α-CF4, at 3 GPa / HSE06+D3 / lattice constant a: 8.027 Å / b: 3.983 Å / lattice constant c: 7.745 Å / mass density: 2.691 g/cm^3 / ⟨dNN⟩: 1.323 Å / distance from fluorine to the closest atom in its first coordination shell: 1.322 Å [observed: CF4 (C2/c): a = 8.435, b = 4.32, c = 8.48 Å (diffraction, on the paper's own axes)]
MoWPt4Si6 in Pm / r2SCAN / lattice constant a: 5.500 Å / b: 3.500 Å / lattice constant c: 9.194 Å / mass density: 11.53 g/cm^3 / ⟨dNN⟩: 2.438 Å / angle β between the conventional lattice vectors a and c: 90.05 °
Cd5ZnSe3Te3 in P3m1 / r2SCAN / lattice constant a: 4.430 Å / lattice constant c: 21.83 Å / mass density: 5.582 g/cm^3 / ⟨dNN⟩: 2.656 Å
MoSbF6 in R-3 / r2SCAN / lattice constant a: 5.297 Å / lattice constant c: 15.26 Å / mass density: 4.456 g/cm^3 / ⟨dNN⟩: 2.078 Å
Al6Ba4O12Te in #217 / r2SCAN / lattice constant a: 9.605 Å / mass density: 3.863 g/cm^3 / ⟨dNN⟩: 1.999 Å
ZnCd2PbSe4 in #6 / r2SCAN / lattice constant a: 6.971 Å / b: 4.250 Å / lattice constant c: 7.944 Å / mass density: 5.747 g/cm^3 / ⟨dNN⟩: 2.584 Å / angle β between the conventional lattice vectors a and c: 93.19 °
Hf2ZrSnO8 in P-42m / r2SCAN / lattice constant a: 5.087 Å / lattice constant c: 5.124 Å / mass density: 8.704 g/cm^3 / ⟨dNN⟩: 2.053 Å
VW2S4Se2 in #156, spin polarization neglected / rev-vdW-DF2 / lattice constant a: 3.204 Å / lattice constant c: 19.30 Å / mass density: 6.821 g/cm^3 / ⟨dNN⟩: 2.436 Å
Mn3N2 in #139, ε_[001] = -3%, uniaxial / PBEsol (remark: not the ground state) / lattice constant a: 2.830 Å / lattice constant c: 11.51 Å / mass density: 6.950 g/cm^3 / ⟨dNN⟩: 1.901 Å / distance from manganese to the closest atom in its first coordination shell: 1.846 Å / distance from Mn to its farthest first-shell neighbor: 2.002 Å [observed: unstrained Mn3N2 (tetragonal, I4/mmm): a = 2.974, c = 12.126 Å]
LiSbS in #11 / rev-vdW-DF2 / lattice constant a: 4.458 Å / b: 4.396 Å / lattice constant c: 7.087 Å / mass density: 3.844 g/cm^3 / ⟨dNN⟩: 2.455 Å / angle β between the conventional lattice vectors a and c: 90.36 °
CrAgP2S6 in #13, ε_[001] = -2.4%, uniaxial / r2SCAN+rVV10 (remark: not the ground state) / lattice constant a: 6.747 Å / b: 10.65 Å / lattice constant c: 5.772 Å / mass density: 3.433 g/cm^3 / ⟨dNN⟩: 2.118 Å / distance from chromium to the closest atom in its first coordination shell: 2.410 Å [observed: CrAgP2S6 (P2/c): a = 6.747, b = 10.633, c = 5.886 Å (single crystal, 300 K, single-crystal X-ray diffraction, on the paper's own axes)]
B2SbAs in #8, ε_[100] = +1%, uniaxial / HSE06 / lattice constant a: 13.28 Å / b: 3.519 Å / lattice constant c: 8.430 Å / mass density: 5.745 g/cm^3 / ⟨dNN⟩: 2.121 Å / distance from arsenic to the closest atom in its first coordination shell: 2.034 Å